With DFT (PBEsol), we obtain for ordered CdS0.2Te0.8 [R3m, No. 160] (remark: without LO-TO splitting) a highest zone-center phonon frequency of 265 cm-1.

With MACE-MPA-0 (machine-learned potential), we obtain for Cs2LiAgThO4 [Cm, No. 8] (at the lattice parameters of Rb2LiAgThO4) (remark: without LO-TO splitting) a highest zone-center phonon frequency of 566 cm-1.

With HSE12, we obtain for intermetallic CaZnAl [F-43m, No. 216] (remark: without LO-TO splitting) a highest zone-center phonon frequency of 215 cm-1.

Calculations on intermetallic Ti3Co2Ga [P4/mmm, No. 123] with MACE-MPA-0 (machine-learned potential) (remark: without LO-TO splitting) yield a highest zone-center phonon frequency of 281 cm-1.

Calculations on Mg2AlGa3O8 [R-3m] with r2SCAN meta-GGA (remark: without LO-TO splitting) yield a highest zone-center phonon frequency of 718 cm-1.

Calculations on Ca2IrH5 (calcium iridium hydride) [I4mm, No. 107] with DFT (PBEsol) (remark: without LO-TO splitting) yield a highest zone-center phonon frequency of 1980 cm-1.

Calculations on BiGeTe2 [R-3m, No. 166] with vdW-DF (remark: without LO-TO splitting) yield a highest zone-center phonon frequency of 132 cm-1.

Calculations on InCl [P63/mmc] with r2SCAN meta-GGA (remark: without LO-TO splitting) yield a highest zone-center phonon frequency of 85 cm-1.

With DFT (PBEsol), we obtain for Be3Zn3S5Se [P3m1, No. 156] (ε_biax = +2% in the (0001) plane, all other strains zero) (remark: without LO-TO splitting) a highest zone-center phonon frequency of 608 cm-1.

With MACE-MPA-0 (machine-learned potential), we obtain for intermetallic TiNbRu3Ag [Amm2, No. 38] (remark: without LO-TO splitting) a highest zone-center phonon frequency of 240 cm-1.

Calculations on Sc2AsTe [P63/mmc, No. 194] (ε_biax = -3% in the (0001) plane, all other strains zero) with r2SCAN meta-GGA (remark: without LO-TO splitting) yield a highest zone-center phonon frequency of 284 cm-1.

With HSE06 hybrid DFT, we obtain for ordered Ge0.5Sn0.5Se [P4/mmm, No. 123] (remark: without LO-TO splitting) a highest zone-center phonon frequency of 107 cm-1.

With PET-OMAD-S (machine-learned potential), we obtain for IrPt [P4/nmm] (remark: without LO-TO splitting) a highest zone-center phonon frequency of 209 cm-1.

With r2SCAN meta-GGA, we obtain for Na2Ga2O2SSe [Pm] (+1% biaxial strain in the (001) plane) (remark: without LO-TO splitting) a highest zone-center phonon frequency of 702 cm-1.

Calculations on ordered Ge0.5Sn0.5S1.5Te0.5 [P3m1, No. 156] (-0.5% (0001) biaxial strain) with r²SCAN+D3(BJ) (remark: without LO-TO splitting) yield a highest zone-center phonon frequency of 357 cm-1.

With HSE06 hybrid DFT, we obtain for Nb3Se2 (niobium selenide) [R-3m, No. 166] (remark: without LO-TO splitting) a highest zone-center phonon frequency of 297 cm-1.

Calculations on TaWSe2Te2 [P3m1, No. 156] with rVV10 (remark: without LO-TO splitting) yield a highest zone-center phonon frequency of 255 cm-1.

With r2SCAN meta-GGA, we obtain for CsAgF5 (cesium silver fluoride) [C2/m, No. 12] (remark: without LO-TO splitting) a highest zone-center phonon frequency of 604 cm-1.

Calculations on intermetallic ScHfRuPt [F-43m, No. 216] with MACE-MPA-0 (machine-learned potential) (remark: without LO-TO splitting) yield a highest zone-center phonon frequency of 232 cm-1.

Calculations on β-V2O5 [P21/m] (-2.4% biaxial strain in the (001) plane) with HSE06+D3(BJ) (remark: without LO-TO splitting) yield a highest zone-center phonon frequency of 1167 cm-1. Experiment gives unstrained V2O5 (P21/m) a highest zone-centre phonon of 1017 cm⁻¹ (powder, Raman spectroscopy).

Calculations on TaZrMo4 [F-43m] (on the lattice of HfZrMo4) with r2SCAN meta-GGA (remark: without LO-TO splitting) yield a highest zone-center phonon frequency of 329 cm-1.

With HSE06 hybrid DFT, we obtain for C15 TiCr2 (shear strain of +2.25% between the [001] and [110] directions) (remark: without LO-TO splitting) a highest zone-center phonon frequency of 409 cm-1.

Calculations on KNa2BiBr6 [R3] (+0.8% biaxial strain in the (0001) plane) with DFT (PBEsol) (remark: without LO-TO splitting) yield a highest zone-center phonon frequency of 162 cm-1.

With DFT (PBEsol), we obtain for chalcopyrite AgInS2 [I-42d, No. 122] (shear strain of +3% between the [100] and [001] directions) (remark: without LO-TO splitting) a highest zone-center phonon frequency of 313 cm-1.

Calculations on MgMoN2 [P63/mmc] (+1.5% biaxial strain in the (10-10) plane) with HSE06 hybrid DFT (remark: without LO-TO splitting) yield a highest zone-center phonon frequency of 799 cm-1.

With rVV10, we obtain for Sn3Se4Te2 [P3m1, No. 156] (pressure: 1 GPa) (remark: doubtful: it relaxed to a cell whose proportions differ from the given one's by over 8%; without LO-TO splitting) a highest zone-center phonon frequency of 182 cm-1.

Calculations on MgAl2S4 [P-42m] with PBEsol+D3(BJ) (remark: without LO-TO splitting) yield a highest zone-center phonon frequency of 497 cm-1.

Calculations on ordered In0.5Al0.5P0.375As0.625 [Cm, No. 8] with r2SCAN meta-GGA (remark: without LO-TO splitting) yield a highest zone-center phonon frequency of 408 cm-1.

Calculations on intermetallic V2Ru3Ir3 [P-6m2, No. 187] with PET-MAD-S 1.6 (machine-learned potential) (remark: without LO-TO splitting) yield a highest zone-center phonon frequency of 252 cm-1.

Calculations on intermetallic BaCaNi [P21/m, No. 11] (+2% axial strain in the [100] direction) with r2SCAN meta-GGA (remark: without LO-TO splitting) yield a highest zone-center phonon frequency of 180 cm-1.

Calculations on In3BP3Sb [Amm2] with PET-OMat-S (machine-learned potential) (remark: without LO-TO splitting) yield a highest zone-center phonon frequency of 590 cm-1.

Calculations on HfNbC (hafnium niobium carbide) [Fmmm, No. 69] with PET-OMat-S (machine-learned potential) (remark: without LO-TO splitting) yield a highest zone-center phonon frequency of 433 cm-1.